First-principles data

Q: What does r²SCAN+rVV10 give for cubic La6Al2ON (Fm-3m)?
A: The elastic shear modulus is 44.5 GPa, the Young's modulus is 111 GPa, the ν is 0.24, the crystal density is 5.92 g/cm^3, the B is 71.4 GPa and the universal anisotropy is 0.06.

Q: What does r2SCAN give for tetragonal Mo2NiRu (P4/mmm)?
A: The elastic shear modulus is 124 GPa, the Young's modulus is 324 GPa, the ν is 0.31, the crystal density is 10.6 g/cm^3, the B is 279 GPa and the universal anisotropy is 1.4.

Task: estimate the r2SCAN result for monoclinic Ni2CuB (C2/m).
Answer: elastic shear modulus 72.3 GPa, Young's modulus 194 GPa, ν 0.35, crystal density 8.38 g/cm^3, B 208 GPa and universal anisotropy 1.7

Task: estimate the r²SCAN+rVV10 result for monoclinic C14H9BrOS (P2_1).
Answer: elastic shear modulus 6.6 GPa, Young's modulus 16.9 GPa, ν 0.28, crystal density 1.87 g/cm^3, B 12.9 GPa and universal anisotropy 1.7

Task: estimate the r2SCAN result for rhombohedral ScAlCr2S6 (R3).
Answer: elastic shear modulus 53.2 GPa, Young's modulus 135 GPa, ν 0.27, crystal density 3.38 g/cm^3, B 98.2 GPa and universal anisotropy 0.27

Q: What does r2SCAN give for hexagonal Zr10In3Sb3 (P-62m)?
A: The elastic shear modulus is 55.0 GPa, the Young's modulus is 141 GPa, the ν is 0.29, the crystal density is 7.42 g/cm^3, the B is 109 GPa and the universal anisotropy is 0.33.

Q: What does r2SCAN give for cubic Ca6Si2NF (Fm-3m)?
A: The elastic shear modulus is 47.3 GPa, the Young's modulus is 111 GPa, the ν is 0.17, the crystal density is 2.53 g/cm^3, the B is 55.5 GPa and the universal anisotropy is 0.01.

Task: estimate the r2SCAN result for tetragonal Ti2CoCu (P4/mmm).
Answer: elastic shear modulus 67.6 GPa, Young's modulus 176 GPa, ν 0.30, crystal density 6.52 g/cm^3, B 150 GPa and universal anisotropy 0.49

Task: estimate the r²SCAN+rVV10 result for C6H4BrNO2Pb (C2/c).
Answer: elastic shear modulus 7.3 GPa, Young's modulus 19.0 GPa, ν 0.30, crystal density 3.55 g/cm^3, B 14.5 GPa and universal anisotropy 4.4

In experiments on MgSe (Fm-3m), the bulk modulus is 62.8 GPa (powder, energy-dispersive X-ray diffraction under pressure). In experiments on MgSe (phase not stated), the density is 4.21 g/cm³.
Q: What does r²SCAN+rVV10 give for rhombohedral MgSe (R3m)?
A: The elastic shear modulus is 16.9 GPa, the Young's modulus is 45.8 GPa, the ν is 0.35, the crystal density is 3.29 g/cm^3, the B is 50.8 GPa and the universal anisotropy is 0.25.

Q: What does r2SCAN give for tetragonal Y2GaGe2 (P4/mbm)?
A: The elastic shear modulus is 24.6 GPa, the Young's modulus is 66.3 GPa, the ν is 0.35, the crystal density is 6.01 g/cm^3, the B is 72.1 GPa and the universal anisotropy is 9.9.

Task: estimate the r2SCAN result for tetragonal Zr4CuP (P4/mcc).
Answer: elastic shear modulus 50.4 GPa, Young's modulus 133 GPa, ν 0.32, crystal density 6.75 g/cm^3, B 127 GPa and universal anisotropy 0.38